Simulation summary

We ran PET-OMat-S (machine-learned potential) on C3Ge2Si3Sn2 (space group R3m) ((0001) plane strained biaxially by -2%) and found that its mean atomic volume is 16.6 Å³/atom.
We ran PET-OMat-S (machine-learned potential) on Co3InPbS2 (space group R-3m) ((0001) plane strained biaxially by -1.5%) and found that its mean atomic volume is 16.1 Å³/atom.
We ran DFT (PBEsol) on Al2CdSe2Te2 (space group P1) and found that its mean atomic volume is 28.4 Å³/atom.
Measurements on InAs (F-43m) find a volume of 27.79 Å³/atom (diffraction). We ran DFT (PBE) on zinc-blende InAs (space group F-43m) and found that its mean atomic volume is 29.9 Å³/atom.
When BeCd2S2Se (space group P3m1) is calculated with DFT (PBE), the mean atomic volume is 23.1 Å³/atom.
We ran MACE-MPA-0 (machine-learned potential) on CN3Ti4 (space group C2/m) ((001) plane strained biaxially by +1.5%) and found that its mean atomic volume is 9.9 Å³/atom.
When MoSTe (space group P3m1) ((0001) plane strained biaxially by +1%) is calculated with rev-vdW-DF2, the mean atomic volume is 21.8 Å³/atom.
We ran DFT (PBE) on Al2CoMn (space group P4/mmm) and found that its mean atomic volume is 12.4 Å³/atom.
When CN5Nb5Zr (space group P4mm) (-1.6% [001] uniaxial strain) is calculated with DFT (PBEsol), the mean atomic volume is 10.7 Å³/atom.
When cubic SrHfO3 (space group Pm-3m) is calculated with optB88-vdW, the mean atomic volume is 14.1 Å³/atom.
When N3Ta5W (space group Cm) is calculated with DFT (PBE), the mean atomic volume is 13.3 Å³/atom.
When Ag2AuCl3 (space group P-3m1) is calculated with SevenNet-l3i5 (machine-learned potential), the mean atomic volume is 22.0 Å³/atom.
We ran SevenNet-0 (machine-learned potential) on GdLuO3 (space group P3m1) and found that its mean atomic volume is 13.6 Å³/atom.
We ran DFT (PBE) on C3Mo2Nb3Ti (space group P3m1) and found that its mean atomic volume is 13.4 Å³/atom.
When H4Li2Pd (space group I4/mmm) is calculated with MACE-MPA-0 (machine-learned potential), the mean atomic volume is 9.8 Å³/atom.
We ran DFT (PBEsol) on Te2MoO9 (space group P-3m1) (at 9 GPa) and found that its mean atomic volume is 13.0 Å³/atom.
We ran PET-OMAD-S+D3(BJ) (machine-learned potential) on Au5Br4H (space group I4/mmm) and found that its mean atomic volume is 24.6 Å³/atom.
When CrN3Ti2 (space group P-3m1) is calculated with SevenNet-0 (machine-learned potential), the mean atomic volume is 9.5 Å³/atom.
We ran DFT (r2SCAN) on C5GePb6 (space group Pmm2) and found that its mean atomic volume is 20.6 Å³/atom.
We ran MACE-MPA-0 (machine-learned potential) on CoIrGeSi (space group Pmn21) and found that its mean atomic volume is 14.0 Å³/atom.
We ran DFT (PBE) on Y2GaAlN4 (space group Pmm2) and found that its mean atomic volume is 13.9 Å³/atom.
We ran DFT (PBEsol) on HfCoSi (space group F-43m) and found that its mean atomic volume is 15.6 Å³/atom.
When CSi3 (space group P3m1) (-1.2% biaxial strain in the (0001) plane) is calculated with MACE-MPA-0 (machine-learned potential) (remark: doubtful: it relaxed to a cell whose proportions differ from the given one's by over 8%), the mean atomic volume is 14.4 Å³/atom.
We ran MACE-MPA-0+D3(BJ) (machine-learned potential) on AsGa3O12P2 (space group C2) ((100) plane strained biaxially by -0.8%) and found that its mean atomic volume is 13.2 Å³/atom.